## Sc3Rh3Ge2Si [P-62m]
vdW-DF2 results
remark: doubtful: it includes the strain energy of another functional's geometry
E_form: -0.8 eV atom⁻¹

## orthorhombic potassium cyanide [Pmmn]
HSE06 results
calculated band gap: 7.0 eV

## MgZrN2 [R-3m]
PBEsol results
lowest ω_opt(Γ) (< 0 if imaginary): 169.3 cm-1
average lattice thermal conductivity at 300 K: 17.57 W m-1 K-1
phonon thermal conductivity perpendicular to the c-axis at 300 K: 20.34 W m-1 K-1
phonon thermal conductivity along the c-axis at 300 K: 12.03 W m-1 K-1
average lattice thermal conductivity of the isotopically pure crystal at 300 K: 18.27 W m-1 K-1

## V3Te [Pm-3m]
LDA results
V/N: 14 Å3/atom

## BaCaZnAg [Amm2]
r2SCAN+SOC results
V/N: 32 Å3/atom

## CoNiCuSn2 [P3m1]
r2SCAN results
lowest ω_opt(Γ) (< 0 if imaginary): 108.8 cm-1

## Sb3Ga2N4As [R3m], on the lattice of In3Ga2N4As
SOGGA11 results
remark: doubtful
density of states N(E) averaged over approximately EF ± 0.2 eV: 0.298 states/eV per atom

## Ga3AlN2Sb2 [Cm]
PBEsol results
remark: without LO-TO splitting
maximum zone-center phonon frequency (no LO-TO splitting): 887 cm-1

## tetragonal perovskite barium lead oxide, -2% biaxial strain parallel to (100)
PBEsol results
strain energy per atom: 8.256 meV atom⁻¹
average in-plane stress (tensile positive): -4.403 GPa

## Ir2CdAl [Cmmm]
MS-B86bl results
calculated band gap: 0.0 eV

## MgPb2SnTe2S2 [P2/m]
PBEsol results
G_VRH: 26.87 GPa
polycrystalline Young's modulus (Hill): 68.84 GPa
highest phonon frequency at q = 0 for the cell used in the calculation: 240.2 cm-1
Hill-averaged Poisson ratio: 0.281
aggregate compressional wave velocity VP: 3.640 km/s
speed of sound (shear waves, polycrystal): 2.009 km/s

## Ti2WNi [P4/mmm]
WC results
calculated band gap: 0.0 eV

## TiNiAl2 [P4/mmm]
r2SCAN+SOC results
density of states N(E) averaged over approximately EF ± 0.2 eV: 0.567 states/eV per atom

## Pd7Cd [Fm-3m], uniaxial [110] strain of -2.4%
PBEsol results
V/N: 15 Å3/atom

## AlN [F-43m], -1.5% uniaxial strain along [111]
rSCAN results
calculated direct gap Eg,dir: 4.919 eV
expt.: AlN (F-43m): smallest direct gap = 5.93 eV (film, spectroscopic ellipsometry)

## VMo3N4 [P-3m1]
LDA (VWN) results
density of states N(E) averaged over approximately EF ± 0.2 eV: 0.433 states/eV per atom